Compound & Symmetry & Case & Functional & Remark & Result & measured \\
\hline
SnAu₃ & Fm-3m & - & PBEsol & doubtful & mean Fermi speed 10.50 10⁵ m/s & - \\
In₄S₃Te₃ & C2/m & - & r2SCAN+rVV10 & - & DOS near E_F (about ±0.2 eV) 0.108 states/eV per atom & - \\
Zr₇VN₈ & P-3m1 & in the unit cell of VMo₇N₈ & PBEsol & - & magnetic moment per atom 0.05 μB/atom & - \\
WNbO₄ & P-6m2 & - & PBEsol & - & DOS near E_F (about ±0.2 eV) 0.435 states/eV per atom & - \\
VMoSe₄ & P-6m2 & in the unit cell of MoVS₄ & r2SCAN & - & computed band gap 0.00 eV & - \\
SnMg₅CaGeO₂ & Amm2 & - & PBEsol & - & bulk modulus B_0 72 GPa & - \\
AsI₃ & R-3 & - & LDA & - & hole eff. mass (directional harmonic avg.) 0.806 m_e & - \\
SnO & Cmc2₁ & - & r2SCAN & - & computed band gap 1.61 eV & SnO (P4/nmm): band gap = 0.7 eV \\
HgZn3Se2Te2 & Pmm2 & -0.5% biaxial strain in the (001) plane & HSE06@PBE & - & computed direct gap E_g,dir 1.085 eV & - \\
B2 CdAg & - & - & PET-OMAD-S (machine-learned potential) & - & Hill shear modulus 16.27 GPa; Young's modulus (Voigt–Reuss–Hill average) 46.02 GPa; C11 90.24 GPa; C12 89.82 GPa; C44 53.20 GPa; polycrystalline Poisson's ratio ν (Hill average) 0.415 & - \\
Ba2TiSnO6 & P4/mmm & - & r2SCAN & doubtful & effective mass of electrons 0.73 m_e & - \\
TaAlO₄ & Cmmm & - & PBEsol & - & longest O–neighbour distance in the first coordination sphere 1.986 angstrom & - \\
Zn₇HgS₆Se₂ & Cm & - & SevenNet-l3i5+D3(BJ) (machine-learned potential) & - & bulk modulus B_0 69 GPa & - \\
Al₆Zr₁₀O & P-31m & -2.4% biaxial strain parallel to (11-20) & PBE & - & volume 18.8 Å³ per atom & - \\
PdTeSe & C2/m & uniaxial strain ε = -1.5% along [010] & PBE & - & longest Pd–neighbour distance in the first coordination sphere 2.703 angstrom; mean ε_trans 0.538 % & - \\
In₂PSb & R3m & at 3 GPa & PBEsol & - & volume 28.1 Å³ per atom & - \\
CuLiHBr & P3m1 & - & optB88-vdW & - & effective mass of electrons 0.34 m_e & - \\
HgSr & Pm-3m & - & PBE & - & DOS near E_F (about ±0.2 eV) 0.659 states/eV per atom; mean Fermi speed 6.135 10⁵ m/s; Hill shear modulus 15.13 GPa; Young's modulus (Voigt–Reuss–Hill average) 38.39 GPa; C11 44.14 GPa; C12 19.40 GPa & - \\
GeSi3 & R3m & - & PET-OMAD-S (machine-learned potential) & - & volume 20.6 Å³ per atom & - \\
MnCl2 & Fm-3m & - & PBE+D2 & not the ground state & computed band gap 1.90 eV & - \\
PbSiGe & Cm & - & LDA & doubtful: it includes the strain energy of another functional's geometry & formation enthalpy 0.27 eV atom⁻¹ & - \\
Al₃GaO₆ & R3 & - & LAK & - & computed direct gap E_g,dir 6.079 eV & Al3GaO6 (alloy, R-3c): band gap = 7.88 eV (film, XPS energy-loss onset) \\
In₄Si₃O₁₂ & I-43d & - & PBEsol & doubtful & hole eff. mass (directional harmonic avg.) 5.928 m_e & - \\
Al₂YN₃ & P3m1 & - & r2SCAN & without LO-TO splitting & maximum zone-center phonon frequency (no LO-TO splitting) 795 cm⁻¹ & - \\